According to r²SCAN, Zr3Ni2Ga4 (C2/m, no. 12) has a volume of 16.6 Å^3/atom.

At the r²SCAN level, Sc2CuSe (Cmcm, no. 63) shows a volume of 19.1 Å^3/atom.

At the r²SCAN level, HfTi3C2As2 (P3m1, no. 156) shows a volume of 13.9 Å^3/atom.

At the r²SCAN+rVV10 level, KInAl2Cl8 (R-3) shows a volume of 28.1 Å^3/atom.

According to r²SCAN, Zr3Rh2Sn3 (P-62m, no. 189) has a volume of 20.2 Å^3/atom.

At the r²SCAN level, AgCuSe3 (C2/c) shows a volume of 22.6 Å^3/atom.

At the r²SCAN level, La3CmO4Cl4 (Pmm2, no. 25) shows a volume of 19.3 Å^3/atom.

At the r²SCAN level, CeTcPO (P4/nmm, no. 129) shows a volume of 16.4 Å^3/atom.

According to r²SCAN, K6MgH8 (Fm-3m, no. 225) has a volume of 21.0 Å^3/atom.

At the r²SCAN level, Rh2AuZn8 (C2/m, no. 12) shows a volume of 14.2 Å^3/atom.

Experimentally, C10H8N14O10 (P-1) has a volume of 10.41 Å³/atom (173 K, diffraction). At the r²SCAN+rVV10 level, C10H8N14O10 (P-1, no. 2) shows a volume of 10.0 Å^3/atom.

According to r²SCAN+rVV10, K3Pr2YS6 (C2/m, no. 12) has a volume of 27.1 Å^3/atom.

At the r²SCAN level, La2Pt6Si (P-3m1, no. 164) shows a volume of 18.8 Å^3/atom.

In the lab, Li2O2 (P63/mmc) shows a volume of 8.47 Å³/atom (diffraction). At the r²SCAN level, Li2O2 (P-6m2, no. 187) shows a volume of 8.2 Å^3/atom.

According to r²SCAN+rVV10, RbGaGeS4 (P2_1, no. 4) has a volume of 26.9 Å^3/atom.

According to r²SCAN+rVV10, ZrVTe4 (C2/m, no. 12) has a volume of 28.5 Å^3/atom.

At the r²SCAN+U level, Na3CoF6 (P2_1/c, no. 14) shows a volume of 12.2 Å^3/atom.

At the r²SCAN level, YbAm2NbO6 (P2_1/c, no. 14) shows a volume of 13.8 Å^3/atom.

At the r²SCAN level, SrY2S4 (I-42d, no. 122) shows a volume of 22.2 Å^3/atom.

At the r²SCAN+rVV10 level, Cs2Y2UTe6 (C2/m, no. 12) shows a volume of 41.8 Å^3/atom.

According to r²SCAN+U, PbMnO3 (C2/c, no. 15) has a volume of 11.8 Å^3/atom.

At the r²SCAN+rVV10 level, SrLa2GeN (P4/mmm) shows a volume of 25.5 Å^3/atom.

At the r²SCAN+U level, Rb2CeNb2O7 (Cmcm, no. 63) shows a volume of 15.1 Å^3/atom.

At the r²SCAN+rVV10 level, C16H15N3O4 (P-1, no. 2) shows a volume of 8.9 Å^3/atom.